Computed values

## tetragonal Rb5RhSO2 in P4/mmm, no. 123
r²SCAN results
heat of formation: -1.11 eV atom⁻¹

## orthorhombic Cu3AsS4 in Pmn2_1, no. 31
r²SCAN results
remark: doubtful: it includes the strain energy of another functional's geometry
heat of formation: -0.29 eV atom⁻¹
expt.: formation enthalpy -172.2 kJ/mol (powder, 298 K, EMF)

## monoclinic C5H13Cl3N2Mn in P2_1, no. 4
r2SCAN+D3(BJ) results
heat of formation: -0.47 eV atom⁻¹

## tetragonal CrMg3 in I4/mmm, no. 139
GGA-PBEsol results
heat of formation: 0.36 eV atom⁻¹

## tetragonal TaCo3Al2 in P4/mmm, no. 123
GGA-PBEsol results
heat of formation: -0.49 eV atom⁻¹

## tetragonal CeAsSb in P4/nmm, no. 129
PET-OMat-S (machine-learned potential) results
heat of formation: -0.94 eV atom⁻¹

## tetragonal Co2AgAl in P4/mmm, no. 123
RPA@PBEsol results
remark: doubtful: it includes the strain energy of another functional's geometry
heat of formation: 0.07 eV atom⁻¹

## rhombohedral Cd3Be2Se4Te in R3m, no. 160
r²SCAN results
heat of formation: -0.61 eV atom⁻¹

## trigonal Na2TeF6 in P-31m, no. 162, P-31m order with 33% unlike pairs
SOGGA results
remark: doubtful: it includes the strain energy of another functional's geometry
heat of formation: -2.03 eV atom⁻¹

## CaAl2P2 in R-3m
GGA-PBEsol results
heat of formation: -0.74 eV atom⁻¹

## Au3Ag4Zn2In3 in P3m1
GGA-PBEsol results
heat of formation: 0.01 eV atom⁻¹

## PdSe2Br6 in P-1
SevenNet-0+D3(BJ) (machine-learned potential) results
remark: doubtful: it relaxed to a cell whose proportions differ from the given one's by over 8%
heat of formation: -0.44 eV atom⁻¹

## orthorhombic CClN in Pmmn, no. 59
SevenNet-l3i5+D3(BJ) (machine-learned potential) results
remark: doubtful: it relaxed to a cell whose proportions differ from the given one's by over 8%
heat of formation: 0.23 eV atom⁻¹

## trigonal GaIn3N3As in P3m1, no. 156
MS2 results
remark: doubtful: it includes the strain energy of another functional's geometry
heat of formation: 0.09 eV atom⁻¹

## tetragonal PtVGeSi in P4mm, no. 99
RPA@r2SCAN results
heat of formation: -0.27 eV atom⁻¹

## AlSnSb in P-3m1
r2SCAN+rVV10 results
remark: doubtful: it includes the strain energy of another functional's geometry
heat of formation: -0.03 eV atom⁻¹

## trigonal ordered BiTeI0.5Cl0.5 in P3m1, no. 156
r2SCAN-L results
remark: doubtful: it includes the strain energy of another functional's geometry
heat of formation: -0.59 eV atom⁻¹

## rhombohedral In2Al2N3Sb in R3m, no. 160
r²SCAN results
heat of formation: -0.60 eV atom⁻¹

## inverse Heusler Mn2CoSi in F-43m, no. 216
SevenNet-l3i5 (machine-learned potential) results
heat of formation: -0.43 eV atom⁻¹

## Au4ZrS4 in I-42m
DFT-LDA results
remark: doubtful: it includes the strain energy of another functional's geometry
heat of formation: -0.35 eV atom⁻¹

## orthorhombic MgBe3SeTe3 in Amm2, no. 38
r²SCAN results
heat of formation: -0.57 eV atom⁻¹

## tetragonal Ti5Mo4Al in P4/mmm, no. 123
r2SCAN-L results
heat of formation: -0.15 eV atom⁻¹

## ZrPd2Ga in P63/mmc
r²SCAN results
heat of formation: -0.80 eV atom⁻¹

## trigonal Li3AcAs2 in P-3m1, no. 164
GGA-PBEsol results
heat of formation: -0.99 eV atom⁻¹

## PbNiC2O6 in R-3m
LAK results
remark: doubtful: it includes the strain energy of another functional's geometry
heat of formation: -1.56 eV atom⁻¹

## monoclinic Al4SiO8 in C2/m, no. 12
LAK results
remark: doubtful: it includes the strain energy of another functional's geometry
heat of formation: -3.21 eV atom⁻¹

## W4PdGaS8 in F-43m
GGA-PBEsol results
heat of formation: -0.58 eV atom⁻¹

## hexagonal Zr2FeN in P6_3/mmc, no. 194
TM results
heat of formation: -0.78 eV atom⁻¹

## rhombohedral Rb2KAu3Bi2 in R-3m, no. 166
r²SCAN results
heat of formation: -0.43 eV atom⁻¹

## tetragonal TiRu2Pt in P4/mmm, no. 123
vdW-DF-C09 results
remark: doubtful: it includes the strain energy of another functional's geometry
heat of formation: -0.50 eV atom⁻¹

## orthorhombic NbNi5Pd3 in Imm2, no. 44
MACE-MPA-0 (machine-learned potential) results
heat of formation: -0.14 eV atom⁻¹

## hexagonal Cu6Sn2BiSb in P-6m2, no. 187
BLYP results
remark: doubtful: it includes the strain energy of another functional's geometry
heat of formation: 0.36 eV atom⁻¹